## rock salt HfC
DFT (PBEsol) results
DOS at the Fermi level: 0.151 states/eV per atom
average electron speed at the Fermi level: 5.982 10⁵ m/s

## cubic RhCo (space group Fd-3m)
MACE-MPA-0 (machine-learned potential) results
E_f: 0.1 eV/atom

## NbNiAl2 (space group I-4m2), +1.5% biaxial strain in the (001) plane
DFT (PBEsol) results
frequency of the lowest Γ-point optical mode (negative values denote imaginary frequencies): 125.5 1/cm

## cubic InN (space group F-43m), -1.5% biaxial strain in the (001) plane
DFT-LDA results
average volume per atom: 15 Å³/atom
measured: unstrained InN (P63mc): volume = 15.39 Å³/atom (diffraction)